{"compound": "monoclinic Y3SiTe6", "space_group": "P2/m, No. 10", "method": "r²SCAN+rVV10", "E_form [eV per atom]": -1.29}
{"compound": "monoclinic Cs2FeSbSe4", "space_group": "C2/m, No. 12", "method": "r²SCAN+rVV10", "max. atomic moment [μB]": 3.37, "volume magnetization μ0M [T]": 0.00, "energetic preference for ferromagnetism over the lowest-lying alternative ordering [meV per magnetic atom]": -505}
{"compound": "enargite-type Cu3PS4", "method": "r²SCAN, on the structure from HSE06", "high-frequency dielectric constant calculated with r2SCAN": 8.19}
{"compound": "rhombohedral Bi2CoHfO6", "space_group": "R3, No. 146", "method": "r²SCAN+U", "E_form [eV per atom]": -2.05}
{"compound": "rhodochrosite (MnCO3)", "space_group": "R-3c, No. 167", "method": "r²SCAN+U+rVV10", "average volume per atom [A^3/atom]": 10.2, "measured": "volume = 10.32 Å³/atom (diffraction)"}
{"compound": "monoclinic Na4Ni2Sn5O14", "space_group": "C2, No. 5", "method": "r²SCAN+U", "ρ [g/cm³]": 5.23, "energy above the lowest-energy combination of other phases [meV per atom]": 36}
{"compound": "TbRu2Si2", "space_group": "I4/mmm", "method": "DFT (PBE)", "shear modulus of elasticity [GPa]": 79.9, "elastic modulus (E) [GPa]": 204}
{"compound": "orthorhombic Cs2PbO3", "space_group": "Cmcm, No. 63", "method": "r2SCAN meta-GGA", "ρ [g/cm³]": 6.37, "energy above the lowest-energy combination of other phases [meV per atom]": -59, "E_coh per atom [eV per atom]": 3.47}
{"compound": "trigonal KBaMg3As3", "space_group": "P3m1, No. 156", "method": "HSE06 hybrid DFT", "calculated smallest direct band-gap energy Eg,dir [eV]": 1.10}
{"compound": "orthorhombic SrLaO2I", "space_group": "Cmcm, No. 63", "method": "r²SCAN+rVV10", "average volume per atom [A^3/atom]": 23.9}
{"compound": "GdCr2", "space_group": "C2", "method": "r²SCAN+rVV10", "ρ [g/cm³]": 6.97, "energy above the lowest-energy combination of other phases [meV per atom]": 253, "E_coh per atom [eV per atom]": 3.68, "DOS(EF) [per eV per atom]": 0.91}
{"compound": "triclinic CuBrCl8", "space_group": "P-1, No. 2", "method": "DFT (PBE)", "ρ [g/cm³]": 1.87, "energy above the lowest-energy combination of other phases [meV per atom]": 36, "E_coh per atom [eV per atom]": 1.78}
{"compound": "Ba3Th2O7", "space_group": "I4/mmm", "method": "HSE06 hybrid DFT", "magnetic moment [Bohr magnetons per atom]": 0.00}
{"compound": "tetragonal LiHoO2", "space_group": "I41/amd, No. 141", "method": "HSE06 hybrid DFT", "remark": "4f levels left out", "calculated smallest direct band-gap energy Eg,dir [eV]": 6.02}
{"compound": "NaV2O4", "space_group": "C2/m", "method": "r²SCAN+U", "E_form [eV per atom]": -2.39}
{"compound": "TiH", "space_group": "P63/mmc", "method": "r2SCAN meta-GGA", "average volume per atom [A^3/atom]": 9.3}
{"compound": "monoclinic Cs2TlBi", "space_group": "C2/c, No. 15", "method": "DFT (PBE)", "average volume per atom [A^3/atom]": 54.1}
{"compound": "rhombohedral Ca5Mn2O7", "space_group": "R-3m, No. 166", "method": "r²SCAN+U", "ρ [g/cm³]": 3.88, "energy above the lowest-energy combination of other phases [meV per atom]": 20}
{"compound": "tetragonal Hg7F13", "space_group": "P4/mmm, No. 123", "method": "r2SCAN meta-GGA", "magnetic moment [Bohr magnetons per atom]": 0.00}
{"compound": "LaS2", "space_group": "Pnma", "method": "r2SCAN meta-GGA", "ρ [g/cm³]": 4.82, "energy above the lowest-energy combination of other phases [meV per atom]": -10, "E_coh per atom [eV per atom]": 5.43, "measured": "LaS2 (cubic): density = 4.9 g/cm³ (theoretical density); LaS2 (phase not stated): cohesive energy = 377.81 kcal/mol"}
{"compound": "orthorhombic FeAsO4", "space_group": "Imma, No. 74", "method": "r²SCAN+U", "max. atomic moment [μB]": 3.99, "volume magnetization μ0M [T]": 0.00, "energetic preference for ferromagnetism over the lowest-lying alternative ordering [meV per magnetic atom]": -39, "measured": "FeAsO4 (P21/c): ordered moment = 4.01 μB (for Fe, 4.2 K, time-of-flight neutron powder diffraction)"}
{"compound": "monoclinic SrFe3O6", "space_group": "C2/m, No. 12", "method": "r2SCAN meta-GGA", "E_form [eV per atom]": -1.87}
{"compound": "monoclinic LuBO3", "space_group": "P21/c, No. 14", "method": "r2SCAN meta-GGA", "E_form [eV per atom]": -3.18}
{"compound": "cubic Li2YbSn", "space_group": "Fm-3m, No. 225", "method": "r2SCAN meta-GGA", "calculated electronic band gap [eV]": 0.00}